Calculated properties

tetragonal TiCuAl2 (P4mm) / r²SCAN / average DOS within approximately ±0.2 eV of the Fermi level: 0.632 states/eV per atom / Fermi velocity averaged over the Fermi surface: 4.034 10⁵ m/s / Hill shear modulus: 54.10 GPa / Hill-averaged Young's modulus: 141.2 GPa / elastic stiffness coefficient c11: 167.2 GPa / elastic stiffness coefficient c12: 92.52 GPa
LaCuSnS3 (P21/m), +1% biaxial strain in the (001) plane / r2SCANh / calculated E_gap: 2.01 eV
tetragonal SrTa2O6 (P4/mmm) / HSE06 / heat of formation: -3.11 eV atom⁻¹
rhombohedral LaLuO3 (R-3) / HSE06 / calculated E_gap: 5.40 eV; vs experiment: LaLuO3 (perovskite, Pnma): optical gap 5.6 eV
orthorhombic Fr4BiAsP4 (Fmm2) / GGA-PBEsol (remark: doubtful: the cell and its end members may not have kept one structure) / ΔH_mix relative to Fr2AsP2 (Fmmm) and Fr2BiP2 (Fmmm): 2.480 meV/atom
cubic LiPd2In (Fm-3m) / r²SCAN / calculated E_gap: 0.00 eV
orthorhombic CoVO3 (Cmcm) / HISS / V/N: 13.9 Å³ per atom
GaAl2N2As (P21) / r²SCAN / V/N: 13.8 Å³ per atom
Sr2MnZnO2Se2 (Cm) / N12 / V/N: 20.3 Å³ per atom
zinc-blende BAs / DSH / calculated E_gap: 1.88 eV; vs experiment: band gap 1.81 eV (cubic)
trigonal V5W4 (P-3m1) / PET-MAD-S 1.6 (machine-learned potential) / bulk modulus B: 198 GPa
NaCl-type GaN, (111) plane strained biaxially by -3%, remaining dimensions unchanged / GGA-PBEsol (remark: without LO-TO splitting) / highest-frequency Γ mode without LO–TO splitting: 320 1/cm; vs experiment: unstrained GaN (F-43m): highest zone-centre phonon 552 cm⁻¹
monoclinic BaCO3 (P21/m), at 4 GPa / vdW-DF-cx / V/N: 13.3 Å³ per atom; vs experiment: BaCO3 (Pnma) at ambient pressure: volume 15.22 Å³/atom (diffraction)
cubic ordered Sn0.5Ge2.5N4 (F-43m), -1.6% biaxial strain parallel to (001) / GGA-PBEsol / V/N: 10.4 Å³ per atom
monoclinic ScSb2Se2S2Br (C2/m), ε_[010] = -2%, uniaxial / rVV10 (remark: without LO-TO splitting) / highest-frequency Γ mode without LO–TO splitting: 281 1/cm
alpha-SnSe, ε_[100] = +1.6%, uniaxial / PBEsol0 / calculated Eg^dir: 1.931 eV; vs experiment: unstrained SnSe (orthorhombic (GeS-type, Pnma)): smallest direct gap 1.07 eV (single crystal, 20 K, photoreflectance)
cubic LiTiRhPb (F-43m) / r²SCAN (remark: without LO-TO splitting) / highest-frequency Γ mode without LO–TO splitting: 380 1/cm
triclinic Ba2CaB2Se4S2 (P-1) / SevenNet-0+D3(BJ) (machine-learned potential) / heat of formation: -1.32 eV atom⁻¹
monoclinic CsCl2 (C2/m), fixed CsBr2 cell / PBE0 / calculated Eg^dir: 5.003 eV
rhombohedral Zr3Si3N8 (R-3m) / PET-OMat-S (machine-learned potential) / bulk modulus B: 210 GPa
orthorhombic Ta3Mn (Cmmm) / LDA / calculated E_gap: 0.00 eV
tetragonal Ti2CoIr2CuGa2 (P-4m2) / r²SCAN / heat of formation: -0.65 eV atom⁻¹
BVO4 (I41/amd) / GGA-PBEsol (remark: doubtful) / average electronic part of the relative permittivity: 10.38 / lattice thermal conductivity (κxx + κyy + κzz)/3 at 300 K: 36.99 W/mK / lattice thermal conductivity perpendicular to the c axis at 300 K: 32.80 W/mK / lattice thermal conductivity κL along c at 300 K: 45.35 W/mK / mean κ_lat of the monoisotopic crystal at T = 300 K: 37.22 W/mK / static refractive index n(0) averaged over directions: 3.223
rhombohedral In4BAs5 (R3m), fixed In4BSb5 cell / HSEsol+SOC / calculated Eg^dir: 0.199 eV
LaAuSe2 (C2/m) / GW (G0W0 from r2SCAN) / calculated Eg^dir: 2.091 eV
KGaGeSeS3 (P1) / r²SCAN / minimum optical phonon frequency ω_min at the Γ point (imaginary modes negative): 54.52 1/cm / average electronic part of the relative permittivity: 4.562 / static refractive index n(0) averaged over directions: 2.136
trigonal Al4N3P (P3m1), 3 GPa / LDA / average DOS within approximately ±0.2 eV of the Fermi level: 0.095 states/eV per atom
tetragonal HfTi2AlB (P4/mmm) / HSE06 / bulk modulus B: 140 GPa
trigonal LiNaAg2Se2 (P-3m1) / M05-2X / calculated E_gap: 3.64 eV
rhombohedral Ba2Al3Ag (R-3m) / TPSS / average DOS within approximately ±0.2 eV of the Fermi level: 0.565 states/eV per atom
In2B3P3As2 (R3m) / HISS / calculated E_gap: 0.00 eV
orthorhombic Mg3MoP4 (Pmn2_1), ε_[100] = -1%, uniaxial / HSE06 / lattice parameter a: 8.054 Å / b-axis length: 7.095 Å / unit-cell edge length c: 6.588 Å / volumetric mass density: 2.583 g/cm3 / mean nearest-neighbor separation: 2.371 Å / distance from magnesium to the closest atom in its first coordination shell: 2.536 Å